IrSCl in P63mc
functional: HSE06 hybrid DFT
calculated VBM–CBM gap: 2.7 eV

RhTe in P4/nmm
functional: vdW-DF-cx
calculated VBM–CBM gap: 0.0 eV

ordered CsBa0.25Sr0.75AsO3 in P3
functional: r2SCAN meta-GGA
calculated VBM–CBM gap: 3.7 eV

LaCdScO4 in Pnma
functional: r2SCAN meta-GGA
calculated VBM–CBM gap: 3.6 eV

AgZnSb in P-43m
functional: r2SCAN meta-GGA
calculated VBM–CBM gap: 0.0 eV

CuPdO2 in Pmna
functional: r2SCAN+U
calculated VBM–CBM gap: 1.0 eV

Cd5OS4 in I-4m2
functional: TASK
calculated VBM–CBM gap: 2.2 eV

Be2GeS4 in I-42m
functional: r2SCANh
calculated VBM–CBM gap: 3.1 eV

Sc3Zr3TaN8 in C2/m
functional: r2SCAN meta-GGA
calculated VBM–CBM gap: 0.0 eV

LaNi2Si2 in I4/mmm
functional: r2SCAN meta-GGA
calculated VBM–CBM gap: 0.0 eV

Ga2Al5 in P-3m1
functional: r2SCAN meta-GGA
calculated VBM–CBM gap: 0.0 eV

ErNi2P2 in I4/mmm
functional: r2SCAN meta-GGA
remark: 4f levels left out
calculated VBM–CBM gap: 0.0 eV

Hg2SiTe4 in I-4
functional: HSE06 hybrid DFT
calculated VBM–CBM gap: 1.3 eV

Cu2MgHfO4 in P2/m
functional: r2SCAN+U
calculated VBM–CBM gap: 2.7 eV

Bi4TaO4(AsO4)3 in P-4
functional: r2SCAN+rVV10
calculated VBM–CBM gap: 3.6 eV

ordered In0.25Ga0.75 in Pm-3m
functional: r2SCAN+rVV10
calculated VBM–CBM gap: 0.0 eV

CaGa2O4 in Fd-3m
functional: r2SCAN meta-GGA
calculated VBM–CBM gap: 3.5 eV

SiB4O8 in C2
functional: HSE06 hybrid DFT
calculated VBM–CBM gap: 9.1 eV

BiGaGe2Te6 in R3
functional: HSE06 hybrid DFT
calculated VBM–CBM gap: 1.1 eV

BeCdAs4 in Pc
functional: HSE06 hybrid DFT
calculated VBM–CBM gap: 1.3 eV

AlV2O4 in I41/amd
functional: r2SCAN+U
calculated VBM–CBM gap: 0.0 eV

InSiAsS in R3m
functional: r2SCAN+rVV10
calculated VBM–CBM gap: 1.1 eV

Sc2PdPtBiSb in I212121
functional: HSE06 hybrid DFT
calculated VBM–CBM gap: 0.4 eV

SbAsS3 in Cmc21
functional: HSE06 hybrid DFT
calculated VBM–CBM gap: 0.7 eV
expt.: SbAsS3 (amorphous): optical gap 1.87 eV (film, 298 K, indirect allowed Tauc fit, after 532 nm laser illumination, optical transmission)

BaIr2O6 in P-31m
functional: r2SCAN meta-GGA
calculated VBM–CBM gap: 0.0 eV

LiCa2SbO in P4/mmm
functional: DD-r2SCANH with spin-orbit coupling
calculated VBM–CBM gap: 1.1 eV

MgH2 in P-3m1
functional: HSE06 hybrid DFT
calculated VBM–CBM gap: 5.1 eV

Rb3Ba4AgHf2Zr2Nb4O24 in Cmm2
functional: r2SCAN meta-GGA
calculated VBM–CBM gap: 2.8 eV

calcite-type InBO3
functional: HSE06 hybrid DFT
calculated VBM–CBM gap: 4.7 eV
expt.: band gap 5.4 eV (powder)

Mo2O3 in R-3c
functional: HSE06 hybrid DFT
calculated VBM–CBM gap: 0.4 eV

TiSn7O16 in Cmmm
functional: r2SCAN meta-GGA
calculated VBM–CBM gap: 2.2 eV

ZnBe2O3 in Cmc21
functional: HSE06 hybrid DFT
calculated VBM–CBM gap: 5.8 eV